SnAuYS3 (space group Cmcm, no. 63), +1.5% isotropic strain within the (001) plane by PET-MAD-S 1.6+D3(BJ) (machine-learned potential) → strain energy 3.028 meV atom⁻¹, direction-averaged in-plane stress σip (positive for tension) 1.306 GPa
Al4GaN5 (space group I-4, no. 82), [110] axis strained uniaxially by +1% by GW (G₀W₀@r2SCAN) → computed Eg (direct) 5.195 eV
LiSb3O4Br2 (space group Amm2), -2% biaxial strain in the (100) plane by MACE-MPA-0 (machine-learned potential) → strain energy 5.208 meV atom⁻¹, direction-averaged in-plane stress σip (positive for tension) -2.384 GPa
InCu2BSe4 (space group Ama2, no. 40) by PET-OMat-S (machine-learned potential) → cell volume per atom 21.1 A^3/atom
TeS (space group P1), at 1 GPa by PBEsol → cell volume per atom 24.9 A^3/atom
ZrHfSiP (space group P-6m2, no. 187) by WC → N(E) within ~0.2 eV of EF 0.668 states/eV per atom
Ir4WTi5 (space group P4/mmm, no. 123) by r2SCAN → computed bandgap energy 0.00 eV
SnTi2HfS8 (space group P3m1, no. 156) by rVV10 → hole eff. mass (directional harmonic avg.) 0.886 m₀
PtCu3RuTa (space group Cm, no. 8), Cm-ordered, unlike-pair fraction 42% by r2SCAN+SOC (remark: doubtful: it includes the strain energy of another functional's geometry) → formation energy -0.08 eV atom⁻¹
Pb3GeSe4 (space group C2/m, no. 12) by r2SCAN+rVV10 → density 6.976 g cm⁻³, mean nearest-neighbour distance 2.653 Å, cell parameter a 13.95 Å, lattice parameter b 8.137 Å, unit cell dimension c 9.610 Å, conventional-cell β 118.1 degrees
Ti5S4Se6 (space group C2/m, no. 12), C2/m-ordered, unlike-pair fraction 53% by vdW-DF-C09 → N(E) within ~0.4 eV of EF 0.317 states/eV per atom
Au2LaSi2 (space group P4/nmm, no. 129) by r2SCAN → formation energy -0.68 eV atom⁻¹
W2MoHfO10 (space group Cm, no. 8) by MACE-MPA-0 (machine-learned potential) → B0 167 GPa
Mn4AuC2As (space group P-6m2) by PBEsol+SOC (remark: doubtful) → N(E) within ~0.2 eV of EF 0.496 states/eV per atom
Rb3NbO4 (space group I-42m), +1.5% biaxial strain in the (100) plane by HSE06 → computed Eg (direct) 4.702 eV, hole eff. mass (directional harmonic avg.) 3.766 m₀, strain energy 1.127 meV atom⁻¹, direction-averaged in-plane stress σip (positive for tension) 0.545 GPa
Ag (space group I4/mmm) by EAM (force field) (remark: doubtful: the cell is unstable against strain in DFT) → C11 97.83 GPa, C12 114.6 GPa, C13 91.75 GPa, C33 105.2 GPa, C44 43.27 GPa
tetragonal beta-Bi2O3, [110] axis strained uniaxially by +0.5% by PBEsol → cell volume per atom 16.8 A^3/atom; vs measured: unstrained Bi2O3 (P-421c): volume = 16.88 Å³/atom (diffraction)
In2Si2O7 (space group C2/m, no. 12) by optB88-vdW → computed bandgap energy 2.90 eV
CsOsBr6 (space group R-3m), at 4 GPa by rSCAN (remark: doubtful: the gap is so narrow that the bands may be crossed or inverted) → computed bandgap energy 0.13 eV
Sr2ZrTaO6 (space group Fm-3m) by r2SCAN → density 6.597 g cm⁻³, mean nearest-neighbour distance 2.187 Å, cell parameter a 8.179 Å, average nearest-neighbor distance at the 6-coordinate Ta site 2.000 Å
Sn2CdBa2O7 (space group I4/mmm, no. 139), 10 GPa by GAM → computed bandgap energy 1.82 eV
FeMn5 (space group Cmmm, no. 65) by r2SCAN (remark: doubtful: two programs disagree under PBEsol) → net spin moment 3.66 μ_B/atom
Al8Ni2Rh4PtIr (space group Imm2, no. 44) by PBEsol → reflectance R at λ = 589 nm 49.74 %, refractive index n (λ = 589 nm) 2.059, extinction coefficient κ (λ = 589 nm) 2.651, refractive index n (λ = 193 nm) 2.056, extinction coefficient κ (λ = 193 nm) 1.864
VHf2ScC4 (space group P2/m, no. 10) by PBEsol → cell volume per atom 11.3 A^3/atom